Simulation summary

As measured, Sr2FeTeO6 (C2/m) has a highest zone-centre phonon of 745 cm⁻¹ (powder, Raman). PET-OMat-S (machine-learned potential) predicts that Sr2FeTeO6 (I4/m) (remark: without LO-TO splitting) has a highest zone-center phonon frequency of 694 cm⁻¹.

GFN1-xTB (tight binding) gives monoclinic AlGa₂P₃ (Cc) (remark: without LO-TO splitting) a highest zone-center phonon frequency of 386 cm⁻¹.

PET-OMAD-S (machine-learned potential) gives hexagonal Re₃Bi₂S₃ (P6̄2m) (remark: without LO-TO splitting) a highest zone-center phonon frequency of 403 cm⁻¹.

DFT-PBEsol predicts that trigonal La₂MoO₆ (P3̄1m) (remark: without LO-TO splitting) has a highest zone-center phonon frequency of 763 cm⁻¹.

PET-OMat-S (machine-learned potential) gives tetragonal Sr₃Hf₃In₂C₂ (P4̄m2) (remark: without LO-TO splitting) a highest zone-center phonon frequency of 588 cm⁻¹.

DFT-PBE predicts that tetragonal Ca₄BiAs (I4mm) (at a pressure of 1 GPa) (remark: without LO-TO splitting) has a highest zone-center phonon frequency of 231 cm⁻¹.

Experiment gives InN (F-43m) a highest zone-centre phonon of 457 cm⁻¹ (film, Raman scattering). GFN1-xTB (tight binding) gives rock-salt InN (Fm-3m) (+2.4% biaxial strain in the (001) plane) (remark: without LO-TO splitting) a highest zone-center phonon frequency of 284 cm⁻¹.

rVV10 gives trigonal Sc₂Ge₂Te₅ (P3̄m1) (remark: without LO-TO splitting) a highest zone-center phonon frequency of 227 cm⁻¹.

Stillinger-Weber (force field) gives orthorhombic Hg₄ZnS₂Se₃ (Imm2) (remark: without LO-TO splitting) a highest zone-center phonon frequency of 408 cm⁻¹.

SevenNet-l3i5+D3(BJ) (machine-learned potential) gives trigonal ordered PbBr₀.₅I₁.₅ (P3m1) (remark: without LO-TO splitting) a highest zone-center phonon frequency of 121 cm⁻¹.

PET-MAD-S 1.6+D3(BJ) (machine-learned potential) predicts that trigonal CuBiAsCl (P3m1) (remark: without LO-TO splitting) has a highest zone-center phonon frequency of 250 cm⁻¹.

DFT-PBEsol predicts that a free-standing 2D crystal of arsenic(III) telluride (+0.75% uniaxial strain along the shortest lattice vector) (remark: without LO-TO splitting) has a highest zone-center phonon frequency of 209 cm⁻¹.

vdW-DF2 predicts that tetragonal CuSnO₂ (P4mm) (remark: without LO-TO splitting) has a highest zone-center phonon frequency of 455 cm⁻¹.

DFT-PBE gives Al2PAs (Cm) (remark: without LO-TO splitting) a highest zone-center phonon frequency of 416 cm⁻¹.

PET-MAD-S 1.6+D3(BJ) (machine-learned potential) gives monoclinic Mg₂GeSiN₄ (Pc) (remark: without LO-TO splitting) a highest zone-center phonon frequency of 892 cm⁻¹.

GFN1-xTB (tight binding) predicts that trigonal In₆SbAs₂P₃ (P31m) (+2% (0001) biaxial strain) (remark: without LO-TO splitting) has a highest zone-center phonon frequency of 319 cm⁻¹.